DFT results

orthorhombic Ti2Ir2AlB2 (Cmmm, orthorhombic)
functional: DFT (r2SCAN)
atomic volume: 11.7 Å^3/atom

RbFeSe2 (I-42d)
functional: r²SCAN+rVV10
atomic volume: 29.4 Å^3/atom

rhombohedral LiTi3P4 (R-3m, rhombohedral)
functional: DFT (r2SCAN)
atomic volume: 16.4 Å^3/atom

orthorhombic RaSrSb (Pnma, orthorhombic)
functional: r²SCAN+rVV10
atomic volume: 41.6 Å^3/atom

tetragonal SrTl4 (I4/m, tetragonal)
functional: DFT-PBEsol
atomic volume: 29.2 Å^3/atom

trigonal NaAuSc2O4 (P-3m1, trigonal)
functional: r²SCAN+rVV10
atomic volume: 12.6 Å^3/atom

NiAs-type platinum monobismuthide
functional: DFT (r2SCAN)
atomic volume: 23.0 Å^3/atom
experimental value: volume 22.13 Å³/atom (diffraction)

tetragonal Zr2SiAs3 (P-4m2, tetragonal)
functional: DFT-PBE
atomic volume: 18.7 Å^3/atom